1. Al1 I1 O3 Sr2 in P4/nmm: HSE06 calculated band gap 3.94 eV
2. Al2 Li1 N1 O2 in Pnnm: r²SCAN+rVV10 shear modulus 75 GPa, Young's modulus 191 GPa
3. Ba1 Ca3 Li6 N8 P2 in P-3m1: HSE06 calculated least direct gap 2.78 eV, calculated band gap with spin-orbit coupling 2.21 eV
4. Al8 La1 Th3 in Cmcm: r2SCAN density 6.31 g/cm³, cohesive energy 4.67 eV/atom, states at Fermi level 0.468 per eV per atom
5. CaFe2O4-type SrIn2O4: r2SCAN volume 13.3 Å³/atom; vs observed: volume = 13.10 Å³/atom (diffraction)
6. Ca2 Ga1 Pd2 in C2/c: r2SCAN bulk modulus 68 GPa
7. chalcopyrite CuInS2 in I-42d: r2SCAN density 4.75 g/cm³, energy above competing phases -43 meV/atom, cohesive energy 3.68 eV/atom; vs observed: density = 4.75 g/cm³ (chalcopyrite)
8. Ru3BiSb5 in Pc: r²SCAN+rVV10 density 9.54 g/cm³, energy above competing phases 15 meV/atom, cohesive energy 4.30 eV/atom